Calculated properties

Crystal	Space group	Case	Method	Remark	Result	measured
Zn2LaSbO6	R-3	-	DFT-PBEsol	-	lowest Γ-point phonon frequency excluding acoustic modes (imaginary reported as negative) 96.94 cm^-1; ⟨ε∞⟩ 4.110; polarization-averaged long-wavelength refractive index 2.027; Δn (ne − no) -0.040	-
Li₃Sb	P4/mmm	-	DFT-PBE	-	density of electronic states g(E) within roughly 0.2 eV on either side of the Fermi level 0.456 states/eV per atom; mean Fermi speed 5.584 10⁵ m/s	-
double perovskite TaYBa₂O₆	Fm3̄m	uniaxial strain ε = +2% along [110]	HSE06@PBE	-	theoretical bandgap 5.04 eV	unstrained TaYBa2O6 (Fm-3m): band gap 4.6 eV (powder, diffuse reflectance)
W₂Se₃Te	P2₁/m	-	PET-OMat-S+D3(BJ) (machine-learned potential)	without LO-TO splitting	maximum zone-center phonon frequency (no LO-TO splitting) 292 cm^-1	-
CoK₂F₄	Fmmm	-	DFT-PBE	doubtful	theoretical bandgap 0.00 eV	-
Ca₆Sb₃Br₂Cl	P31m	fixed Ca₆As₃Br₂Cl cell	PBE0@PBE	-	theoretical smallest valence-to-conduction band gap at the same k-point 2.391 eV	-
manganite (HMnO₂)	-	under 8 GPa pressure	DFT-PBEsol	-	average volume per atom 7.6 Å^3/atom	HMnO2 (P21/c) at ambient pressure: volume 8.45 Å³/atom (diffraction)
AgGeF6	P-1	-	PET-MAD-S 1.6 (machine-learned potential)	-	bulk modulus 28 GPa	-
Ti2Si3C3Sn2	R3m	-	DFT-r2SCAN	-	magnetic moment 0.11 μB/atom	-
PbF₄	I4/mmm	-	DFT-PBE	-	theoretical bandgap 1.96 eV	-
Sb₂Te₃	-	atomically thin sheet	DFT-PBEsol	-	VBM depth below vacuum 4.95 eV	-
cubic CsO₄Cl	-	+1.2% isotropic strain within the (111) plane	DFT-PBE	-	E(ε) − E(0) -0.024 meV per atom; mean in-plane stress (negative in compression) 0.169 GPa	-